HfThF₈ (I4̄m2); r2SCAN meta-GGA (remark: without LO-TO splitting); ω_max(Γ) 566 cm⁻¹
Al₄SeS₅ (Cm); PET-MAD-S 1.6+D3(BJ) (machine-learned potential); formation energy per atom -1.26 eV atom⁻¹
Rb₂KTlCl₄ (P2/m); MACE-MPA-0 (machine-learned potential); B_0 18 GPa
body-centered cubic Nb, ε_biax = -1% in the (001) plane; DFT-LDA; density of electronic states g(E) within roughly 0.2 eV on either side of the Fermi level 1.488 states/eV per atom; Fermi velocity averaged over the Fermi surface 5.730 10⁵ m/s; strain energy per atom 2.968 meV atom⁻¹; avg. in-plane stress (+ = tension) -2.740 GPa
α-B (R3̄m), P = 5 GPa; PET-OMAD-S (machine-learned potential); volume per atom 7.0 Å3/atom [measured: B (R-3m) at ambient pressure: volume 7.32 Å³/atom (diffraction)]
Rb₃AuBr₂ (Immm); r2SCAN meta-GGA; directionally averaged hole effective mass (harmonic mean) 2.063 m0
CsK₂Rb₂F₅ (C2/m), -3% strain along the [001] axis, no transverse cell relaxation; r2SCAN meta-GGA; static dielectric constant ε_0 6.2
WRe3S6Te2 (P3m1); rVV10; density of electronic states g(E) within roughly 0.4 eV on either side of the Fermi level 0.617 states/eV per atom; spin polarisation of the electronic states near the Fermi level 7.78 %; Voigt–Reuss–Hill shear modulus 18.47 GPa; polycrystalline Young's modulus (Hill) 48.11 GPa; elastic stiffness coefficient c11 99.85 GPa; elastic stiffness coefficient c12 55.77 GPa
Mg6ZnSn (Amm2); r2SCAN meta-GGA (remark: doubtful: the k-mesh, or the interpolation on it, may be too coarse); lattice parameter along the a axis 4.886 Å; b 6.620 Å; c-axis length 10.58 Å
MgAuAs (P63mc); PET-OMAD-S (machine-learned potential) (remark: without LO-TO splitting); ω_max(Γ) 220 cm⁻¹
Heusler ScPd₂Sn (Fm3̄m), +3% strain along the [001] axis, no transverse cell relaxation; r2SCAN meta-GGA; phonon-limited in-plane resistivity ρ_ab at 300 K 58.72 μΩ-cm; c-axis electron-phonon resistivity at 300 K 55.27 μΩ-cm; λ_e-ph 0.946; average distance an electron travels between collisions at 300 K 3.143 nm [measured: unstrained ScPd2Sn (Fm-3m): electron–phonon coupling constant 0.52 (polycrystal, by McMillan's formula, inverted McMillan formula from Tc and the Debye temperature); unstrained ScPd2Sn (Fm-3m): resistivity 86.38 μΩ cm (polycrystal, 300 K, ac van der Pauw four-probe)]
CdI2-type SiS2 (P-3m1), +0.5% uniaxial strain along [11-20]; vdW-DF3-opt2; volume per atom 18.2 Å3/atom [measured: unstrained SiS2 (I-42d): volume 21.34 Å³/atom (diffraction)]
TiTaNbMo3 (Cmm2); DFT (PBEsol); resistivity ρ at 300 K 12.6 μΩ-cm
BaPdZn₂ (R3̄m); PET-OMAD-S (machine-learned potential); formation energy per atom -0.40 eV atom⁻¹
NaLuTe₂ (R3̄m); DFT (PBEsol); elastic Debye temperature θ_D 192.8 K
Hf₃As₄ (I4̄3d); DFT-LDA; density of electronic states g(E) within roughly 0.4 eV on either side of the Fermi level 0.222 states/eV per atom
NbW4Mo (P3m1); PET-OMat-S (machine-learned potential); elastic stiffness coefficient c44 126.4 GPa; Poisson's ratio (Voigt–Reuss–Hill average) 0.314; aggregate compressional wave velocity V_P 5.182 km/s; v_t (polycrystal) 2.698 km/s; elastic Debye temperature θ_D 353.8 K
CaAg2In (Fm-3m); LDA+SOC; density of electronic states g(E) within roughly 0.2 eV on either side of the Fermi level 0.436 states/eV per atom; Fermi velocity averaged over the Fermi surface 7.954 10⁵ m/s
MgMn5SSe5 (Cm); N12 (remark: not the ground state); volume per atom 16.5 Å3/atom
scheelite-type YVO4 (I41/a), -1% uniaxial strain along [001]; PET-OMat-S (machine-learned potential); strain energy per atom 0.549 meV atom⁻¹; uniaxial stress (tension positive) -1.450 GPa
CuGeF6 (P-1); r2SCAN meta-GGA; maximum site-projected spin moment 0.819 μ_B
Y₂PdSn₃ (Cm); HSE06 hybrid DFT (remark: doubtful: it includes the strain energy of another functional's geometry); formation energy per atom -0.81 eV atom⁻¹
MoWS₂Se₂ (Cm); r2SCAN+rVV10; lattice parameter along the a axis 12.94 Å; b 3.240 Å; c-axis length 5.597 Å; mass density 7.159 g/cm3; average distance from each atom to its closest neighbor 2.442 Å; lattice parameter β (conventional cell) 97.05 degrees
Na₂Hg₂TeSe (C2/m); DSH+SOC; calculated smallest direct gap 2.073 eV
Ta₂PtAl₃ (P6₃/mmc); EAM (force field) (remark: doubtful: it relaxed to a cell whose proportions differ from the given one's by over 8%); lowest zone-centre optic mode frequency (negative when imaginary) -55.65 cm⁻¹
InAu₂Sb (Pm); r2SCAN meta-GGA; shortest Sb nearest-neighbour distance 2.808 Å; d_max from Sb to its first coordination shell 2.905 Å
normal spinel MgAl₂O₄; HSE06+BSE; 589 nm refractive index with excitonic contributions included 1.758 [measured: refractive index 1.719 (spinel, at 589 nm, artificial)]
Nb₂VMn₃ (P4/mmm), ε_biax = +3% in the (110) plane; r2SCAN meta-GGA; strain perpendicular to the (110) plane -2.774 %
PtAuAgZn (P4mm); HSE06 hybrid DFT (remark: without LO-TO splitting); ω_max(Γ) 198 cm⁻¹
Sr₄SbBiO (I4mm); MACE-MPA-0+D3(BJ) (machine-learned potential); elastic stiffness coefficient c44 21.70 GPa; Poisson's ratio (Voigt–Reuss–Hill average) 0.239; aggregate compressional wave velocity V_P 3.818 km/s; v_t (polycrystal) 2.235 km/s; elastic Debye temperature θ_D 236.6 K
BaGa₂Te₄ (Cccm); DFT (PBEsol); lowest zone-centre optic mode frequency (negative when imaginary) 25.75 cm⁻¹
TiNbGeC (P6₃mc); DFT (PBEsol) (remark: without LO-TO splitting); ω_max(Γ) 650 cm⁻¹